Calculated properties

Formula & Space group & System & Theory & Remark & Result & experiment \\
\hline
tetragonal Mg₂HgZnTe₄ & P-4m2 & Li atom occupying a Hg lattice site (LiHg), site fraction 1/4 & HSE06 & doubtful: the moment doesn't fit the electron count, so bands are partly filled on this k-mesh & calculated widest DOS gap near the Fermi level E_F 1.906 eV; calculated energy separation between the highest filled and lowest empty states 0.000 eV; total spin moment per cell 0.513 μ_B; largest local magnetic moment (spin contribution) 0.090 μ_B & - \\
triclinic Cu₂HgBr₃I & P1 & Cl atom occupying an I lattice site (ClI), site fraction 1/5 & DD-RSH-CAM & - & calculated widest DOS gap near the Fermi level E_F 2.491 eV; calculated energy separation between the highest filled and lowest empty states 2.491 eV & - \\
SrZrPdTe3 & P21/m & - & PBE0 & doubtful & calculated widest DOS gap near the Fermi level E_F 0.434 eV; calculated energy separation between the highest filled and lowest empty states 0.434 eV & - \\
tetragonal Cs₃FeBr₅ & I4/mcm & Bi atom occupying a Fe lattice site (BiFe), site fraction 1/4 & LDA & - & calculated widest DOS gap near the Fermi level E_F 1.386 eV; calculated energy separation between the highest filled and lowest empty states 0.000 eV & - \\
Bi4Si3O12 & I-43d & - & HSE06 & - & calculated widest DOS gap near the Fermi level E_F 5.334 eV; calculated energy separation between the highest filled and lowest empty states 5.334 eV & optical gap = 4.35 eV (single crystal, transmission cut-off wavelength) \\
trigonal Rb₂LiAlH₆ & P-3m1 & - & HSE06 & - & calculated widest DOS gap near the Fermi level E_F 3.545 eV; calculated energy separation between the highest filled and lowest empty states 3.545 eV & - \\
HgZnSeTe & P-4m2 & - & HSE06 & - & calculated widest DOS gap near the Fermi level E_F 0.731 eV; calculated energy separation between the highest filled and lowest empty states 0.731 eV & - \\
trigonal Pb₃Zr₂TiO₉ & P3m1 & neutral O monovacancy (VO) (next to 1 Ti), supercell of 30 atoms & SCAN0 & doubtful & calculated widest DOS gap near the Fermi level E_F 2.225 eV & - \\
tetragonal AgCu₂PS₄ & I-42m & Mn atom occupying a Cu lattice site (MnCu), site fraction 1/8 & HSE06 & - & calculated widest DOS gap near the Fermi level E_F 1.654 eV; calculated energy separation between the highest filled and lowest empty states 0.524 eV; total spin moment per cell 4 μ_B; largest local magnetic moment (spin contribution) 3.902 μ_B & - \\
triclinic InCrBF₆ & P1 & - & DD-RSH-CAM & - & calculated widest DOS gap near the Fermi level E_F 6.074 eV; calculated energy separation between the highest filled and lowest empty states 6.074 eV; largest local magnetic moment (spin contribution) 3.764 μ_B & - \\
rhombohedral ordered MgSe₀.₂₅Te₀.₇₅ & R3m & - & PBEsol & - & calculated widest DOS gap near the Fermi level E_F 1.879 eV; calculated energy separation between the highest filled and lowest empty states 1.879 eV & - \\
tetragonal In₂GaAlTe₄ & I-42m & - & HSE06 & - & calculated widest DOS gap near the Fermi level E_F 0.282 eV; calculated energy separation between the highest filled and lowest empty states 0.282 eV & - \\
B1 magnesium selenide & - & Au atom occupying a Mg lattice site (AuMg), site fraction 1/16 & PBEsol & - & calculated widest DOS gap near the Fermi level E_F 0.657 eV; calculated energy separation between the highest filled and lowest empty states 0.000 eV & undoped MgSe (zinc blende, F-43m): band gap = 4.05 eV (300 K) \\
monoclinic Mg₂Pb₂SnS₅ & C2/m & Ag atom occupying a Mg lattice site (AgMg), site fraction 1/6 & r²SCAN+SOC & - & calculated widest DOS gap near the Fermi level E_F 0.299 eV; calculated energy separation between the highest filled and lowest empty states 0.000 eV & - \\
trigonal CdZn₅SSe₅ & P3m1 & - & HSEsol & - & calculated widest DOS gap near the Fermi level E_F 2.197 eV; calculated energy separation between the highest filled and lowest empty states 2.197 eV & - \\
Cd2HgSeTe2 & Cmc21 & Cl substituting for Se, 1 in 6 & PBEsol & doubtful: it relaxed to a cell whose proportions differ from the given one's by over 8% & calculated widest DOS gap near the Fermi level E_F 0.226 eV; calculated energy separation between the highest filled and lowest empty states 0.000 eV & - \\